1. LiBeSb (space group P6_3/mmc): PBE lattice constant a 4.118 Å, unit-cell parameter c 8.017 Å, mass per unit volume 3.885 g/cm3, average distance from each atom to its closest neighbor 2.621 Å
2. GeO2 (space group C2/c), +1.6% biaxial strain in the (001) plane: PET-OMat-S (machine-learned potential) energy difference ΔE with respect to the unstrained lattice 1.987 meV atom⁻¹, mean in-plane stress σ∥ (positive = tensile) 1.175 GPa
3. PrCoNi3C (space group P6/mmm): PBE lattice constant a 5.117 Å, unit-cell parameter c 6.809 Å
4. MnCoB2 (space group I-4m2): r²SCAN density of states within about 0.2 eV of the Fermi energy 0.474 states/eV per atom, spin polarization ratio near the Fermi energy 6.17 %, maximum site-projected spin moment 2.073 Bohr magnetons
5. HfTiSi2 (space group Cmmm): PBEsol lattice constant a 3.742 Å, cell length b 4.396 Å, unit-cell parameter c 7.581 Å, mass per unit volume 7.526 g/cm3, average distance from each atom to its closest neighbor 2.630 Å, minimum distance from Si to its nearest neighbors 2.595 Å
6. L12 AgAu3 (space group Pm-3m), +0.5% biaxial strain in the (001) plane: r²SCAN density of states within about 0.2 eV of the Fermi energy 0.258 states/eV per atom, ⟨vF⟩ 10.65 10⁵ m/s, energy difference ΔE with respect to the unstrained lattice 0.254 meV atom⁻¹, mean in-plane stress σ∥ (positive = tensile) 0.465 GPa
7. Ca2RuO4 (space group Cmce): SCAN (remark: doubtful: the run may have ended in a false, metastable or unconverged electronic or spin state) density of states within about 0.4 eV of the Fermi energy 0.555 states/eV per atom, maximum site-projected spin moment 0.000 Bohr magnetons [measured: Ca2RuO4 (Pbca): ordered moment = 1.3 μB (for Ru, by neutron diffraction, on a powder)]
8. Cu2O (space group Pn-3m): optB88-vdW+U volume 13.0 Å³ per atom [measured: volume = 12.96 Å³/atom (diffraction)]